Within DFT-r2SCAN, As$_{2}$TeSe$_{2}$ in C2/m, monoclinic is found to have an average volume per atom of 27.6 Å³/atom.

In the lab, Ni6Si2B (P-62m) shows a volume of 10.38 Å³/atom (diffraction). Ni6Si2B in P-62m was studied in DFT-r2SCAN, where its average volume per atom equals 10.0 Å³/atom.

As measured, In2S3 (R-3c) has a volume of 21.83 Å³/atom (diffraction). corundum-type indium(III) sulfide was studied in DFT-r2SCAN, where its average volume per atom equals 22.3 Å³/atom.

CsK2Sb in Fm-3m was studied in r²SCAN+rVV10, where its average volume per atom equals 39.0 Å³/atom.

Experiment gives BaCuN (C2/c) a volume of 20.67 Å³/atom (diffraction). Within DFT-r2SCAN, BaCuN in C2/c, monoclinic is found to have an average volume per atom of 20.6 Å³/atom.

Within HSE06+D3, ilmenite-type TiSnO$_{3}$ in R$\bar{3}$, rhombohedral is found to have an average volume per atom of 14.6 Å³/atom.

LaB$_{2}$C in R$\bar{3}$m, rhombohedral was studied in DFT-r2SCAN, where its average volume per atom equals 13.0 Å³/atom.

When NaInTe2 (I4/mcm) is measured, the volume is 31.53 Å³/atom (diffraction). Within r²SCAN+rVV10, NaInTe$_{2}$ in I4/mcm, tetragonal is found to have an average volume per atom of 30.8 Å³/atom.

Ti$_{2}$PdC in P6$_{3}$/mmc, hexagonal was studied in DFT-r2SCAN, where its average volume per atom equals 13.1 Å³/atom.

Within r²SCAN+rVV10, Hg$_{3}$Ga$_{2}$S$_{6}$ in R3, rhombohedral is found to have an average volume per atom of 23.9 Å³/atom.

Experiment gives CsVOF3 (Pbam) a volume of 17.16 Å³/atom (150 K, diffraction). Within DFT-r2SCAN, CsVOF$_{3}$ in Pbam, orthorhombic is found to have an average volume per atom of 17.2 Å³/atom.

Within DFT-r2SCAN, TiMn$_{6}$Al$_{5}$ in Immm, orthorhombic is found to have an average volume per atom of 14.2 Å³/atom.